{"compound": "AlB3N3As", "space_group": "Cm", "method": "vdW-DF2", "computed Eg [eV]": 0.00}
{"compound": "Ti4Ru", "space_group": "I4/m", "system": "in the Zr4Ru lattice", "method": "PET-MAD-S 1.6 (machine-learned potential)", "lowest zone-centre optic mode frequency (negative when imaginary) [cm⁻¹]": 19.01}
{"compound": "SrCu3SO3", "space_group": "Pm", "method": "MACE-MPA-0 (machine-learned potential)", "enthalpy of formation [eV atom⁻¹]": -0.98}
{"compound": "La2Ni2Al", "space_group": "Immm", "method": "HISS", "average volume per atom [Å³ per atom]": 21.0}
{"compound": "MgPb2S3", "space_group": "Immm", "method": "PBEsol", "average volume per atom [Å³ per atom]": 23.0}
{"compound": "HfTaV4", "space_group": "F-43m", "method": "r²SCAN+D3(BJ)-ATM", "average DOS within approximately ±0.2 eV of the Fermi level [states/eV per atom]": 1.896}
{"compound": "Nb2S5", "space_group": "P21/m", "method": "HSE06+D3(BJ)", "computed Eg [eV]": 1.17}
{"compound": "GaAlPAs", "space_group": "R3m", "system": "-3% uniaxial strain along [0001]", "method": "r2SCAN", "lowest zone-centre optic mode frequency (negative when imaginary) [cm⁻¹]": 74.33}
{"compound": "ordered Sc0.875Al0.125N", "space_group": "Cmmm", "method": "r2SCAN", "average volume per atom [Å³ per atom]": 11.0}
{"compound": "BaSrIn", "space_group": "F-43m", "method": "r2SCAN", "average volume per atom [Å³ per atom]": 47.4}
{"compound": "LiNbPtCd", "space_group": "F-43m", "method": "rSCAN", "direction-averaged hole mass mh (harmonic mean) [mₑ]": 0.277}
{"compound": "Pd2Cu3In", "space_group": "P-62m", "system": "in the Au2Cu3In lattice", "method": "PBEsol", "average DOS within approximately ±0.2 eV of the Fermi level [states/eV per atom]": 0.377, "direction-averaged Drude plasma frequency [eV]": 5.865, "ab-plane unscreened plasma frequency [eV]": 5.987, "free-carrier plasma energy in the c direction [eV]": 5.614, "ρ0λ averaged over transport directions [10⁻¹⁶ Ω m²]": 10.77, "resistivity–mean free path product in the basal plane [10⁻¹⁶ Ω m²]": 10.57}
{"compound": "ScSeH", "space_group": "P-6m2", "method": "LDA", "electron band mass [mₑ]": 0.15}
{"compound": "Y2ZnAl", "space_group": "Fm-3m", "method": "WC", "computed Eg [eV]": 0.00}
{"compound": "K2SnH6", "space_group": "P-3m1", "method": "r²SCAN+D3(BJ)", "lowest zone-centre optic mode frequency (negative when imaginary) [cm⁻¹]": 106.9, "average ε∞": 3.410, "n_avg (long-wavelength limit, mean over directions)": 1.847}
{"compound": "calcium oxide", "system": "-1.6% [110] uniaxial strain", "method": "r²SCAN+D3(BJ)", "static dielectric constant κ": 13.3, "measured": "unstrained CaO (Fm-3m): static permittivity = 11.8 (283 K, dielectric measurement at 2 MHz)"}
{"compound": "ordered Hg0.25Zn0.75S0.5Se0.5", "space_group": "Pm", "system": "+2% [100] uniaxial strain", "method": "HSE06", "remark": "without LO-TO splitting", "ω_max(Γ) [cm⁻¹]": 311}
{"compound": "LaInSiGe", "space_group": "P3m1", "method": "HSE12", "computed Eg [eV]": 0.00}
{"compound": "CuAgO", "space_group": "Cmcm", "method": "r2SCAN", "density ρ [g/cm^3]": 7.574, "mean nearest-neighbour distance [angstrom]": 2.011, "avg. distance from Cu to its 2 NNs [angstrom]": 1.815, "avg. distance from Ag to its 2 NNs [angstrom]": 2.402}
{"compound": "Y3Zn2CdIn6", "space_group": "C2/m", "system": "-1% [010] uniaxial strain", "method": "r2SCAN", "remark": "without LO-TO splitting", "ω_max(Γ) [cm⁻¹]": 190}
{"compound": "Ta5Ru", "space_group": "Cmmm", "system": "+1.5% [100] uniaxial strain", "method": "HISS", "computed Eg [eV]": 0.00}
{"compound": "LaAg2", "space_group": "I4/mmm", "method": "HSE06", "average DOS within approximately ±0.2 eV of the Fermi level [states/eV per atom]": 0.475, "average Fermi velocity [10⁵ m/s]": 6.218}
{"compound": "WV", "space_group": "Pm-3m", "method": "r²SCAN+rVV10", "average volume per atom [Å³ per atom]": 14.3}
{"compound": "TeCl", "space_group": "C2/m", "method": "r²SCAN+D3(BJ)-ATM", "average volume per atom [Å³ per atom]": 29.9}